Computed values

## GeSe (Pnma, no. 62), same cell size and shape as GeS
HSE results
theoretical minimum direct band gap: 0.771 eV
lab value: unstrained GeSe (orthorhombic layered, Pnma): smallest direct gap 1.21 eV (300 K, photoreflectance)